Calculated properties

1. a-InGaZnO4 at a low density of 5.53 g/cm³, O atom (bonded to 2 Ga and 1 Zn at 1.82 to 2.07 Å), melt-quench model no. 2, without defects: HSE06 on r2SCAN geometries (remark: such values missed their lab check; a learned potential made the glass) ¹⁷O C_Q -5.56 MHz
2. a bilayer of MoSSe (Se-Mo-S from the bottom) on WSe2 midway between AbA BcB and AbA CaC stacking, sites lettered from the bottom, anions in capitals, strained to a common lattice: HSE06-D3(BJ) on r2SCAN+rVV10 geometries (remark: not checked against measurements; sensitive to the layer spacing, which this method didn't relax) relative energy with respect to AbA BcB stacking 27.40 meV per unit cell
3. [Pd(C2H3O2)(H2O)3]+ in aqueous media, square planar, singlet, ligand bound by 1 carboxyl O; ligand, in any protonation state: acetate: ωB97M-V/SMD//B3LYP-D4 with no outer waters IAO partial charge of Pd 1.04 e, intrinsic atomic orbital charge on the acetate ligand -0.54 e, mean net charge per inner-sphere water molecule in the intrinsic atomic orbital basis 0.17 e, max q_IAO(H) 0.451 e
4. low-cristobalite SiO2(101) (single-silanol coverage: 4.9 nm⁻²), band of the O-H stretch of OH bonded to Hf (the lower in wavenumber of 2 such; one mode per cell) at the reacting site after the step Hf-O-H* + SiCl4 → Hf-O-SiCl3* + HCl (earlier: HfCl4 binds at O-H and loses Cl as HCl, then H2O replaces the grafted group's Cl with OH, releasing HCl (three times)), in-plane cell area of 1.6 nm²: rev-vdW-DF2 (remark: not checked against measurements; the product may have lower forms) IIR per cell (E ⊥ surface) 17 km/mol
5. gas-phase dissociative ionization e⁻ + ZrCl3(NEt2) → ZrCl3 + NEt2⁺ (rearranged) + 2 e⁻: B2GP-PLYP-D3(BJ)//ωB97X-D3(BJ) (remark: not checked against measurements) thermodynamic energy threshold E_thr at 0 K 9.11 eV
6. gaseous CH2CCCCH2, partial pressure 10 Pa in 100 Pa of N2: unimolecular rate theory on PBE0-D3(BJ) (remark: the same calculation in ωB97M-V missed its lab check on main-group rates; faster routes may be missing) lg(k_upper / s⁻¹) at 100 °C, one-step unimolecular decomposition, sum over channels -29.7, lg(k_upper / s⁻¹) at 200 °C, one-step unimolecular decomposition, sum over channels -19.8, lg(k_upper / s⁻¹) at 300 °C, one-step unimolecular decomposition, sum over channels -13.3, lg(k_upper / s⁻¹) at 400 °C, one-step unimolecular decomposition, sum over channels -8.7, lower-limit temperature for total one-step unimolecular decomposition at 0.01 s⁻¹ 640 °C
7. sigma-5 (210)[001] symmetric tilt grain boundary in fcc Rh with Sc impurity, replacing rhodium 2.8 Å from the grain-boundary plane, one solute atom for every 0.81 nm²: r2SCAN (remark: this method missed its lab check) dopant or impurity segregation energy, bulk Rh substitutional site as zero (negative if trapped) -0.15 eV
8. GaN (wurtzite), Lu content 16.7% of cation sites, fully relaxed, one Ga40Lu8N48 SQS, uniform switching through the layered hexagonal (P6_3/mmc) structure: PBEsol (remark: not checked against measurements) transition-state energy for polarization switching, relative to the initial polar state 329.8 meV per formula unit, ΔE(reversed − initial), same dopant site occupancy 1.3 meV per formula unit, Ps = ΔP/2 along the c axis 123.1 μC/cm²
9. clean Mo(110), tetrakis(dimethylamido)hafnium adsorbed on a full inhibitor layer of ethanol (bound by EtOH → C2H5O* + ½ H2; 5.9 per nm²), less one molecule per cell,, A = 1.54 nm² per cell: optB88-vdW//r2SCAN+rVV10 (remark: not checked against measurements; the reference layer relaxed to a lower form) molecular adsorption energy (negative if bound) -0.85 eV
10. monoclinic HfO2 in P2_1/c, No. 14, substitutional vanadium on the hafnium site, spin-polarized, total moment 0 μB at charge state +1 and 1 μB at charge state 0: HSE06 (remark: the host also self-traps holes; such values missed their lab check) 0 K emission peak width (FWHM) for capture of a VBM hole by the 0 charge state 0.45 eV
11. reaction MoH2(cyclo[CCHCHCHCH])(Cp)* → MoH2(Cp)* + cyclo[CCHCHCHCH]* on Si-terminated Mo3Si(110): RPBE//rev-vdW-DF2 (remark: this method puts whole depositions too far uphill) reaction energy with each species adsorbed separately -0.03 eV
12. GaAs(110) with OH and H coadsorbed one per site on all first-layer Ga and As atoms respectively, band of the bend of OH bonded to Ga (6 modes per cell), in-plane cell area of 1.4 nm²: r2SCAN+rVV10 lowest harmonic frequency in the band 840 1/cm, harmonic wave number of the uppermost mode in the band 856 1/cm
13. gaseous P(NMe2), name: (dimethylamido)phosphorus: B2GP-PLYP-D3(BJ)//ωB97X-D3(BJ) (remark: not checked against measurements) first vertical ionization energy 6.85 eV, adiabatic ionization potential 6.76 eV, vertical EA 0.42 eV, AEA 0.60 eV, vertical detachment energy of the anion 0.68 eV
14. CuAu-type GaInAs2, substitutional carbon on the arsenic site paired with substitutional carbon on the arsenic site, In and Ga in alternate (001) planes (the real alloy is mostly random), charge +2, atom: C with 1 C at 1.26 Å and 1 Ga at 2.09 Å, part of the defect: HSE06 ΔSCF on r2SCAN geometries (remark: such values missed their lab check; one k-point can split like atoms by about 0.3 eV) ΔEB(C 1s) relative to C_As (q = -1) 1.64 eV
15. diamond cubic Si in Fd-3m, No. 227, substitutional magnesium, charge state 0, S = 1, approximately C_3v symmetry: r2SCAN on HSE06 geometries summed spin population Σρ(Mg) 0.20 electrons, summed spin population Σρ(Si) 1.80 electrons
16. V3B4 in Immm: rev-vdW-DF2 V/N 8.5 Å³ per atom [measured: volume 8.52 Å³/atom (diffraction)]
17. SiHCl* → SiCl* + H* on the Si-terminated C54-TiSi2(111) surface: optB88-vdW//rev-vdW-DF2 (remark: the same calculation in rev-vdW-DF2 missed its lab check) ETS − EIS, with the adsorbed reactant as initial state 0.63 eV
18. hydroxylated bixbyite In2O3 (111) surface, bridging OH density 3.4 nm⁻², following replacement of 2.3 OH nm⁻² by Br, reaction OH(surface) + 1/2 Br2(g) → Br(surface) + 1/2 O2(g) + 1/2 H2(g), surface area of 1.78 nm² per cell: r2SCAN+rVV10 (remark: not checked against measurements) average ΔE of reaction over the coverage range from zero to the present coverage 0.86 eV
19. Ta2N in P-31m, O migration by the interstitial mechanism, at the highest saddle for diffusion in three dimensions, O next to 4 Ta and 3 N: r2SCAN q_Bader(O) -1.27 e, O Bader volume 8.4 Å3
20. gas-phase dissociation Ta(O)Me2 → TaMe2 + O: PBE0-D3(BJ)//ωB97X-D3(BJ) (remark: not checked against measurements) ΔE_diss(0 K) 8.20 eV
21. pair of neutral Y and In atoms in vacuum, lowest state found, E_int/Vnn, with Vnn the nuclear repulsion energy: scalar-relativistic r2SCAN (remark: not checked against measurements) screening function at r = 2.2 Å 0.000116, screening function at r = 2.4 Å -1.97e-05, screening function at r = 2.6 Å -0.000103
22. the aqueous equilibrium [Sb(C2H3O2)(OH)2(H2O)] ⇌ [Sb(C2H3O2)(OH)3]⁻ + H⁺, ligand, in any protonation state: acetate: ωB97M-V/C-PCM//B3LYP-D4 with no outer waters and a literature proton hydration energy (remark: the same calculation in ωB97M-V/SMD missed its lab check) dissociation constant (pKa, 25 °C) 5.8
23. dissociative (e,2e) ionization of gas-phase SiCl2(NH2)2 to NH2⁺ and neutral SiCl2(NH2): ωB97M-V//ωB97X-D3(BJ) (remark: not checked against measurements) thermodynamic energy threshold E_thr at 0 K 15.93 eV
24. clean W(110), reaction [C3H7O]* + Mo(CO)6 → [C3H7O]Mo(CO)5* + CO at a full inhibitor layer of isopropanol (bound by iPrOH → C3H7O* + ½ H2; 4.0 per nm²), less one molecule per cell,, A = 1.48 nm² per cell: rev-vdW-DF2//r2SCAN+rVV10 (remark: not checked against measurements; other bonds change too) reaction energy with the products still adsorbed, referenced to the separated reactants -2.83 eV, reaction energy between isolated reactants and isolated products -2.72 eV
25. the second transition state in the aqueous cleavage of the Si-O bond of Si(OSiH3)(OH)2-OSiH3 (a cluster model of SiO2) by water (helped by H2PO4⁻), 3 further explicit waters, etchant at 1 mol/L, associative path; at this point: H transfer: ωB97M-V/SMD//B3LYP-D4 Si-O WBO (bond to leaving group) 0.54, net atomic charge of the silicon centre from intrinsic atomic orbitals 1.85 e, charge of the departing O atom in the intrinsic atomic orbital basis -1.01 e
26. threefold-coordinated Si atom with one dangling bond and three N neighbours, near the interface between Si3N4 and the polar faces of GaN, 1.0 Å into the amorphous Si3N4 from interface 2, the N face, (000-1), of GaN against Si3N4, total charge +1, reaction: Si-H + H on an anion → bare Si + H2: r2SCAN + transition-state theory with a kT/h prefactor (remark: one path at one site in one model; the bonds that change differ from those named; not checked against measurements) log10(kf/s⁻¹) with zero-point energy correction at 125 °C -9.0, log10(kf/s⁻¹) with zero-point energy correction at 400 °C 0.2, log10 of the backward rate constant in s⁻¹, including ZPE correction, at 125 °C 7.8, log10 of the backward rate constant in s⁻¹, including ZPE correction, at 400 °C 10.1
27. a single C adatom on bare TiN(100): r2SCAN+rVV10 (remark: not checked against measurements; the program warned about an electronic state) adatom binding energy relative to the free atom (negative = bound) -5.543 eV
28. one Sn atom on free-standing monolayer InSe with one Se vacancy in the upper face, where it lands from above, in a periodic sheet of 63 atoms: r2SCAN+rVV10 E_HOMO − E_vac (atom side) -5.73 eV, LUMO energy relative to the vacuum level on the atom's side -4.91 eV
29. attack of two HF molecules in water that cleaves the In–O bond of In(OH)2(H2O)-OIn(OH)2(H2O) (a molecular model of In2O3), route starting with metal binding of the new group, in 1 M pre-associated etchant with 3 extra explicit solvent waters: ωB97M-V/SMD//B3LYP-D4 (remark: this method missed its lab check; includes the metal's uptake of water; the metal may hold too few waters; forms with a further bridge, which can be much lower, were left out) ΔG of the reactant complex vs. separated reactants (25 °C) -78.5 kJ mol⁻¹, Gibbs free energy difference ΔG at 25 °C of transition state 1 (In-F formation accompanied by H transfer) with respect to the sum of the isolated reactants -59.3 kJ mol⁻¹, ΔG of the intermediate vs. separated reactants (bond intact, new ligand other than H2O on the metal, 25 °C) -112.1 kJ mol⁻¹, ΔG‡(TS2) with respect to the separated reactants for In–O bond scission at 25 °C -70.3 kJ mol⁻¹, product-complex free energy at 25 °C, referenced to the free reactants -87.4 kJ mol⁻¹
30. bare Ru(0001), (cyclopentadienyl)tris(dimethylamido)hafnium adsorbed on a full inhibitor layer of butanoic acid (bound by nPrCOOH → C4H7O2* + ½ H2; 6.3 per nm²), 1.57 nm² cell: r2SCAN+rVV10 shortest H···H distance between the molecule and an inhibitor 2.19 angstrom, vertical distance of the precursor's Hf above the undisturbed layer's highest heavy atom 4.1 angstrom, total Bader charge of the adsorbed molecule 0.01 e
31. dissociative electron capture by P(NH2)3 in the gas phase giving P(NH2)2 + NH2⁻: PBE0-D3(BJ)//ωB97X-D3(BJ) (remark: not checked against measurements) thermodynamic energy threshold E_thr at 0 K 2.84 eV
32. antipolar o-Hf0.5Zr0.5O2 (Pbca) with 3.12% of cation sites occupied by Sc and 3.12% by Ta, cell and ions relaxed to zero stress, single Hf15Zr15ScTaO64 SQS cell: PBEsol (remark: not checked against measurements) short lattice constant of the pseudocubic cell 5.000 angstrom, second-longest pseudocubic lattice parameter 5.054 angstrom, longest pseudocubic lattice parameter 5.226 angstrom